Calculated properties

When C₁₈H₁₀Br₂N₂O₄ (P2₁/c) is calculated with SCAN0, the theoretical smallest valence-to-conduction band gap at the same k-point is 0.515 eV.
When ScAl3N4 (R3m) (-2.25% biaxial strain in the (11-20) plane) is calculated with DD-r2SCANH, the theoretical smallest valence-to-conduction band gap at the same k-point is 5.051 eV.
We ran LAK on an isolated sheet of B₂NSb (biaxial strain ε∥ = +2.25%) and found that its theoretical smallest valence-to-conduction band gap at the same k-point is 0.438 eV.
We ran optB88-vdW on MoOCl₄ (I4) and found that its theoretical smallest valence-to-conduction band gap at the same k-point is 1.258 eV.
When AlSiO₃ (P3̄1m) (+2% [11̄00] uniaxial strain, lateral dimensions fixed) is calculated with SCAN, the theoretical smallest valence-to-conduction band gap at the same k-point is 6.009 eV.
When CsKInBi (R3m) (pressure: 1 GPa) is calculated with LAK, the theoretical smallest valence-to-conduction band gap at the same k-point is 0.846 eV.
We ran PBE0 on MgPb3Sn2Te6 (P3m1) and found that its theoretical smallest valence-to-conduction band gap at the same k-point is 1.345 eV.
When In₂Sb₄O₈BrCl (I4/mmm) is calculated with TASK, the theoretical smallest valence-to-conduction band gap at the same k-point is 2.815 eV.
We ran HSEsol on WSe₂ (P6̄m2) (pressure: 1 GPa) and found that its theoretical smallest valence-to-conduction band gap at the same k-point is 1.960 eV. In the lab, WSe2 (P63/mmc) shows a smallest direct gap of 1.69 eV (as the energy of the A exciton, extrapolated to 0 K, by reflectance contrast spectroscopy, on a flake 20 nm thick).
We ran HSE06+D3 on S (C2/c) (+1.5% (100) biaxial strain, out-of-plane dimension fixed) and found that its theoretical smallest valence-to-conduction band gap at the same k-point is 3.436 eV, its directionally averaged hole effective mass (harmonic mean) is 2.235 m_0, its E_strained − E_unstrained is 0.189 meV per atom and its ⟨σ∥⟩ (tension positive) is 0.150 GPa.
When YInPb₂O₇ (Imma) is calculated with evGW0@r2SCAN, the theoretical smallest valence-to-conduction band gap at the same k-point is 1.179 eV.
We ran HSE06 on GeSe₂ (I4̄2d) (at the lattice parameters of GeS₂) and found that its theoretical smallest valence-to-conduction band gap at the same k-point is 2.575 eV. In experiments on unstrained GeSe2 (P21/c), the band gap is 2.5 eV (crystalline).
When C₂N₂O₃ (Pnma) is calculated with HSE06+D3(BJ), the theoretical smallest valence-to-conduction band gap at the same k-point is 5.001 eV.
When C₆H₂Br₄ (P2₁/c) is calculated with HSE06+D3(BJ), the theoretical smallest valence-to-conduction band gap at the same k-point is 4.482 eV.
When KMgIrCl₆ (P312) (at the lattice parameters of RbMgIrCl₆) is calculated with HSE06, the theoretical smallest valence-to-conduction band gap at the same k-point is 3.921 eV and the median photon energy hν for optical transitions is 10.60 eV.
When Kr (Im3̄m) (pressure: 3 GPa) is calculated with HSE06+D3, the theoretical smallest valence-to-conduction band gap at the same k-point is 8.916 eV. Measurements on Kr (solid, Fm-3m) at ambient pressure find a band gap of 11.6 eV (single crystal).
We ran HSE06 on Zn₄SeTe₂S (Cm) (-0.8% strain applied along the [001] axis) and found that its theoretical smallest valence-to-conduction band gap at the same k-point is 1.868 eV, its directionally averaged hole effective mass (harmonic mean) is 0.330 m_0, its E_strained − E_unstrained is 0.413 meV per atom and its tension-positive uniaxial stress is -0.577 GPa.
We ran PBE0 on CsYbSe₂ (P6₃/mmc) (remark: 4f levels left out) and found that its theoretical smallest valence-to-conduction band gap at the same k-point is 4.086 eV.
We ran HSE06 on Al₆C₃N₂ (R3̄m) and found that its theoretical smallest valence-to-conduction band gap at the same k-point is 1.250 eV.
When Pb₃Hg₂ZnTe₆ (Cm) is calculated with HSE06, the theoretical smallest valence-to-conduction band gap at the same k-point is 1.477 eV.
We ran evGW0@r2SCAN on K₂In₂IBr₅ (P1) and found that its theoretical smallest valence-to-conduction band gap at the same k-point is 2.937 eV.
When Cs₄In₄As₃P (P1) is calculated with RS-DDH, the theoretical smallest valence-to-conduction band gap at the same k-point is 1.518 eV.
When Mg₄SiGeO₈ (F4̄3m) (under biaxial strain of +0.75% in the (001) plane) is calculated with TPSS, the theoretical smallest valence-to-conduction band gap at the same k-point is 4.116 eV.
When W₂MoS₆ (P6̄m2) is calculated with HSE06+D3(BJ), the theoretical smallest valence-to-conduction band gap at the same k-point is 1.906 eV.